First-principles data

According to rVV10, As4Se3 (tetraarsenic triselenide) [R-3m, #166] (at 1.5 GPa) has a lowest zone-center optical phonon frequency (negative if imaginary) of 33.91 cm^-1.

At the PBEsol level, Ti6MoW3Al2 [I4mm] shows a volume of 15.7 Å3/atom.

Experiment gives LaRhAs (I41md) a volume of 21.84 Å³/atom (diffraction). At the HSE06 level, LaRhAs [P6_3/mmc, #194] shows a volume of 21.8 Å3/atom.

At the rVV10 level, PtZr3SSe7 [P3m1, #156] shows a c44 of 12.53 GPa, an isotropic Poisson ratio (VRH) of 0.243 and a N(E) within ~0.4 eV of E_F of 0.191 states/eV per atom.

According to PET-OMat-S (machine-learned potential), ordered Ta0.5Nb2.5Fe [I4/mmm, #139] has a bulk modulus B of 187 GPa.

According to r2SCAN, ordered CdSe0.5S0.5 [P3m1, #156] (4 + 4 superlattice) has a calculated band gap E_g of 1.10 eV.

At the PBEsol level, Sr2CuO3 (distrontium copper trioxide) [Immm, #71] (-1% uniaxial strain along [001]) shows a lowest zone-center optical phonon frequency (negative if imaginary) of 121.2 cm^-1.

When In2S3 (P-3m1) is measured, the density is 4.75 g/cm³ (γ, layered, stabilised with As) and a = 3.8, c = 9.04 Å (γ, high-temperature modification). According to r2SCAN, γ-In2S3 [P-3m1] has a ρ of 4.583 g/cc, an average nearest-neighbor distance of 2.580 Å, an a of 3.815 Å, a length of lattice vector c of 9.365 Å and an average of the 7 shortest interatomic distances from the In site of 2.839 Å.